Pr$_{2}$Zr$_{2}$O$_{7}$ pyrochlore by hybrid DFT (HSE06) (remark: 4f levels left out) → calculated smallest direct gap 5.39 eV
copper mercury aluminum sulfide CuHg$_{2}$AlS$_{4}$ in No. 82 by hybrid DFT (HSE06) → calculated smallest direct gap 1.38 eV, calculated band gap with SOC 1.37 eV, density ρ 5.86 g/cm^3, formation energy ΔE$_{cp}$ relative to the most competing phases 7 meV per atom
rock-salt YN in Fm-3m by r2SCANh → calculated smallest direct gap 1.56 eV, density ρ 5.84 g/cm^3, formation energy ΔE$_{cp}$ relative to the most competing phases -343 meV per atom; vs experiment: smallest direct gap 1.45 eV (powder, optical absorption edge), density 5.9 g/cm³ (cubic, theoretical (fully dense) density)
Er$_{2}$(SeO$_{3}$)$_{3}$ in No. 2 by hybrid DFT (HSE06) (remark: 4f levels left out) → calculated smallest direct gap 5.51 eV, calculated band gap with SOC 5.49 eV
Zn$_{2}$Si$_{2}$SbAs$_{3}$ in No. 5 by hybrid DFT (HSE06) → calculated smallest direct gap 1.39 eV, calculated band gap with SOC 1.29 eV
SrAlSi$_{5}$O$_{2}$N$_{7}$ in No. 1 by hybrid DFT (HSE06) → calculated smallest direct gap 5.21 eV, calculated band gap with SOC 4.75 eV
PbTi7O16 in P1 by r2SCANh → calculated smallest direct gap 3.50 eV, calculated band gap with SOC 3.42 eV, density ρ 4.99 g/cm^3, formation energy ΔE$_{cp}$ relative to the most competing phases 34 meV per atom
Bi$_{4}$O$_{4}$Se$_{3}$ in No. 38 by hybrid DFT (HSE06) → calculated smallest direct gap 1.63 eV, calculated band gap with SOC 0.76 eV
gallium telluride Ga$_{2}$Te$_{3}$ in No. 44 by hybrid DFT (HSE06) → calculated smallest direct gap 1.15 eV, calculated band gap with SOC 0.95 eV; vs experiment: Ga2Te3 (F-43m): band gap 1.1 eV (298 K)
stannite Ag$_{2}$CdGeSe$_{4}$ in No. 121 by hybrid DFT (HSE06) → calculated smallest direct gap 0.88 eV, calculated band gap with SOC 0.78 eV
Gd2W4O15 in P21/c by hybrid DFT (HSE06) → calculated smallest direct gap 5.49 eV, calculated band gap with SOC 5.40 eV
CaSbO$_{3}$ in No. 14 by hybrid DFT (HSE06) → calculated smallest direct gap 3.08 eV, calculated band gap with SOC 2.40 eV
ordered RuSe$_{0.5}$S$_{1.5}$ in No. 4 by hybrid DFT (HSE06) → calculated smallest direct gap 1.80 eV, calculated band gap with SOC 1.48 eV
Ba$_{2}$CdB$_{6}$O$_{12}$ in No. 148 by hybrid DFT (HSE06) → calculated smallest direct gap 6.73 eV
titanium oxide Ti$_{8}$O$_{13}$ in No. 2 by hybrid DFT (HSE06) → calculated smallest direct gap 0.99 eV
Cu$_{2}$InBSe$_{4}$ in No. 121 by r2SCANh → calculated smallest direct gap 0.76 eV, calculated band gap with SOC 0.70 eV, density ρ 5.81 g/cm^3, formation energy ΔE$_{cp}$ relative to the most competing phases 27 meV per atom
HoSbTe$_{3}$ in No. 166 by hybrid DFT (HSE06) (remark: 4f levels left out) → calculated smallest direct gap 1.08 eV, calculated band gap with SOC 0.61 eV
litharge (PbO) by hybrid DFT (HSE06) → calculated smallest direct gap 3.25 eV, calculated band gap with SOC 1.81 eV; vs experiment: smallest direct gap 2.84 eV (300 K, optical absorption), band gap 1.9 eV (litharge (α, tetragonal))
Ge$_{2}$As$_{2}$Te$_{5}$ in No. 164 by hybrid DFT (HSE06) → calculated smallest direct gap 0.60 eV, calculated band gap with SOC 0.37 eV
lithium tungsten oxide Li$_{4}$WO$_{5}$ in No. 79 by hybrid DFT (HSE06) → calculated smallest direct gap 5.03 eV, calculated band gap with SOC 4.88 eV, density ρ 5.43 g/cm^3, formation energy ΔE$_{cp}$ relative to the most competing phases 32 meV per atom; vs experiment: Li4WO5 (P-1): optical gap 4.12 eV (powder, absorption onset in UV-Vis diffuse reflectance)
indium aluminum nitride InAl$_{2}$N$_{3}$ in No. 36 by hybrid DFT (HSE06) → calculated smallest direct gap 3.54 eV, calculated band gap with SOC 3.54 eV
AlAsO3 in R-3 by hybrid DFT (HSE06) → calculated smallest direct gap 5.69 eV, calculated band gap with SOC 5.10 eV
Ge$_{2}$P$_{2}$S$_{6}$ in No. 148 by hybrid DFT (HSE06) → calculated smallest direct gap 2.44 eV
lanthanum tungsten oxide La$_{2}$W$_{2}$O$_{9}$ in No. 2 by hybrid DFT (HSE06) → calculated smallest direct gap 4.51 eV
Mg$_{2}$NCl in No. 166 by hybrid DFT (HSE06) → calculated smallest direct gap 3.67 eV, density ρ 2.92 g/cm^3, formation energy ΔE$_{cp}$ relative to the most competing phases 14 meV per atom
AgCr(SO$_{4}$)$_{2}$ in No. 12 by hybrid DFT (HSE06) → calculated smallest direct gap 4.24 eV
3R-NbS$_{2}$ by r2SCAN+rVV10 → calculated smallest direct gap 0.32 eV
sodium zinc selenide Na$_{2}$ZnSe$_{2}$ in No. 72 by hybrid DFT (HSE06) → calculated smallest direct gap 2.95 eV; vs experiment: band gap 2.9 eV (powder, diffuse reflectance)
Li2CeP2 in P-3m1 by DFT (r2SCAN) → calculated smallest direct gap 0.95 eV
C5H9ON in P21/c by hybrid DFT (HSE06) → calculated smallest direct gap 6.13 eV
calcium erbium telluride CaEr$_{2}$Te$_{4}$ in No. 10 by hybrid DFT (HSE06) (remark: 4f levels left out) → calculated smallest direct gap 1.20 eV
Cd$_{2}$SnSiP$_{4}$ in No. 82 by hybrid DFT (HSE06) → calculated smallest direct gap 1.96 eV